Calculated properties

At the rev-vdW-DF2 level, ScBN2 (space group P-6m2) shows a volume per atom of 15.2 Å3/atom. At the PBE+D3(BJ) level, tetradymite-type Sb2SeTe2 (-2% biaxial strain in the (0001) plane) shows a volume per atom of 29.1 Å3/atom. In experiments on unstrained Sb2SeTe2 (R-3m), the volume is 30.32 Å³/atom (302 K, diffraction). According to r²SCAN+D3(BJ), monoclinic MoTe2 (space group P21/m) has a volume per atom of 25.7 Å3/atom. In experiments on MoTe2 (P63/mmc), the volume is 24.96 Å³/atom (diffraction). At the r2SCAN level, monoclinic NaHSeO4 (space group P21/c) shows a volume per atom of 12.8 Å3/atom. As measured, NaHSeO4 (P21/c) has a volume of 13.01 Å³/atom (diffraction). At the PBEsol level, Al3BN2As2 (space group Pmm2) shows a volume per atom of 13.6 Å3/atom. According to PBE, ZrNi (space group Pm-3m) has a volume per atom of 16.5 Å3/atom. In the lab, ZrNi (Cmcm) shows a volume of 16.65 Å³/atom (diffraction). At the PBE level, rhombohedral BiFeO3 (space group R3m) shows a volume per atom of 13.3 Å3/atom. When BiFeO3 (R3c) is measured, the volume is 12.40 Å³/atom (10 K, diffraction). According to PBE, cubic In4P3N (space group P-43m) has a volume per atom of 23.5 Å3/atom. At the PBE level, cubic Mg6Ni16Ge7 (space group Fm-3m) shows a volume per atom of 13.2 Å3/atom. According to PBE, hexagonal CuC6 (space group P6/mmm) has a volume per atom of 9.4 Å3/atom. At the PBE level, Au2SiP2 (space group Cmcm) shows a volume per atom of 19.9 Å3/atom. According to PBE, monoclinic ZnCdSn2O6 (space group Cm) has a volume per atom of 14.2 Å3/atom. At the LDA level, In2AlAs2Bi (space group P3m1) (at 3 GPa) shows a volume per atom of 27.2 Å3/atom. At the MACE-MPA-0 (machine-learned potential) level, Cu3Ag3Sn2 (space group Pmm2) shows a volume per atom of 17.1 Å3/atom. According to r²SCAN+rVV10, tetragonal Pb2HfZrO6 (space group P4/mmm) has a volume per atom of 14.1 Å3/atom. At the PBEsol level, rhombohedral MnCoPt4Al2 (space group R-3m) (at 10 GPa) shows a volume per atom of 13.4 Å3/atom. At the EAM (force field) level, monoclinic Fe5Ni2 (space group C2/m) (+2.4% biaxial strain in the (001) plane) shows a volume per atom of 11.5 Å3/atom. According to PET-OMat-S (machine-learned potential), rhombohedral InGaZnO4 (space group R3m) (-1.5% uniaxial strain along [1-100]) has a volume per atom of 12.1 Å3/atom. According to PBE, cubic VCoSi (space group F-43m) has a volume per atom of 13.2 Å3/atom. When VCoSi (Pnma) is measured, the volume is 12.23 Å³/atom (293 K, diffraction). At the LDA level, cubic WC (space group F-43m) shows a volume per atom of 12.4 Å3/atom. Measurements on WC (P-6m2) find a volume of 10.38 Å³/atom (300 K, diffraction). At the PBEsol level, Ga7P2As5 (space group R3m) shows a volume per atom of 21.9 Å3/atom. At the PBE level, cubic Ta (space group Im-3m) (at 2 GPa) shows a volume per atom of 18.1 Å3/atom. As measured, Ta (Im-3m) at ambient pressure has a volume of 18.06 Å³/atom (diffraction). At the rev-vdW-DF2 level, rhombohedral Ge3BiGaTe6 (space group R3m) (-2.4% biaxial strain in the (0001) plane) shows a volume per atom of 28.3 Å3/atom. According to rev-vdW-DF2, Ga3B3N5P (space group P3m1) has a volume per atom of 9.9 Å3/atom. At the PET-OMat-S (machine-learned potential) level, orthorhombic BaTeSe (space group Fmmm) (-0.5% biaxial strain in the (010) plane) shows a volume per atom of 36.2 Å3/atom. At the SevenNet-l3i5 (machine-learned potential) level, rhombohedral IrCo3GeSi3 (space group R3) (at 2.5 GPa) shows a volume per atom of 11.8 Å3/atom. According to Stillinger-Weber (force field), monoclinic HgZn3S4 (space group Pm) (at 4.5 GPa) has a volume per atom of 20.1 Å3/atom. At the r2SCAN level, rhombohedral KLuS2 (space group R-3m) (+1.5% biaxial strain in the (10-10) plane) shows a volume per atom of 25.2 Å3/atom. When unstrained KLuS2 (R-3m) is measured, the volume is 24.61 Å³/atom (301 K, diffraction). According to rSCAN, WNi (space group P4/mmm) (-1.6% biaxial strain in the (001) plane) has a volume per atom of 12.8 Å3/atom. According to r2SCAN, MgLu (space group Pm-3m) has a volume per atom of 25.7 Å3/atom. Experimentally, it has a volume of 25.89 Å³/atom (diffraction). At the PBE level, NaCl-type LiH (+3% uniaxial strain along [110]) shows a volume per atom of 8.2 Å3/atom. Experimentally, unstrained LiH (Fm-3m) has a volume of 8.45 Å³/atom (diffraction). According to PET-OMat-S (machine-learned potential), Hf5NbN6 (space group C2/m) has a volume per atom of 11.6 Å3/atom.